compound & space group & system & experimental value & method & result \\
\hline
LaB$_{6}$ & #221 & at the lattice parameters of YB$_{6}$ & unstrained LaB6 (CaB6 type, Pm-3m): Young's modulus 478 GPa; unstrained LaB6 (Pm-3m): C11 453.3 GPa (single crystal, 300 K, sound velocity), C12 18.2 GPa (single crystal, 300 K, sound velocity), C44 90.1 GPa (single crystal, 300 K, sound velocity) & GGA-PBE & electronic DOS in a window of about ±0.2 eV centered on the Fermi energy 0.116 states/eV per atom; Voigt–Reuss–Hill shear modulus 141.6 GPa; VRH-averaged elastic modulus E 344.7 GPa; second-order elastic constant C$_{11}$ 525.2 GPa; second-order elastic constant C$_{12}$ 41.72 GPa; second-order elastic constant C$_{44}$ 97.50 GPa \\
Ga$_{2}$BP$_{2}$Sb & #156 & - & - & GGA-PBE & electronic DOS in a window of about ±0.2 eV centered on the Fermi energy 0.138 states/eV per atom \\
Ni & Fm-3m & - & ordered moment 0.6 μB (for Ni, reduced to saturation at 0 K) & GGA-PBEsol & electronic DOS in a window of about ±0.2 eV centered on the Fermi energy 1.618 states/eV per atom; average band velocity magnitude at E$_{F}$ 2.919 10⁵ m/s; near-E$_{F}$ spin polarization -78.67 %; maximum site-projected spin moment 0.688 μB \\
NbNiSi4 & F222 & - & - & GGA-PBEsol & electronic DOS in a window of about ±0.2 eV centered on the Fermi energy 0.710 states/eV per atom \\
ordered Hf$_{0.5}$Zr$_{0.5}$N & #12 & +1.5% uniaxial deformation along [001] & - & GGA-PBE & electronic DOS in a window of about ±0.2 eV centered on the Fermi energy 0.255 states/eV per atom; E$_{strain}$ 3.545 meV atom⁻¹; uniaxial stress σ (positive in tension) 6.331 GPa \\
Sr$_{2}$TiNbO$_{6}$ & #123 & (001) in-plane biaxial strain of -2% & - & GGA-PBE & electronic DOS in a window of about ±0.2 eV centered on the Fermi energy 0.196 states/eV per atom; E$_{strain}$ 13.04 meV atom⁻¹; average in-plane normal stress (+ tensile, − compressive) -8.306 GPa \\
WCoAl2 & P4/mmm & - & - & GGA-PBEsol & electronic DOS in a window of about ±0.2 eV centered on the Fermi energy 0.533 states/eV per atom; average band velocity magnitude at E$_{F}$ 4.114 10⁵ m/s; Voigt–Reuss–Hill shear modulus 81.86 GPa; VRH-averaged elastic modulus E 215.9 GPa; second-order elastic constant C$_{11}$ 384.7 GPa; second-order elastic constant C$_{12}$ 76.39 GPa \\
Cu4AlSi & P-6m2 & on the lattice of Ni4AlSi & - & GGA-PBEsol & electronic DOS in a window of about ±0.2 eV centered on the Fermi energy 0.252 states/eV per atom \\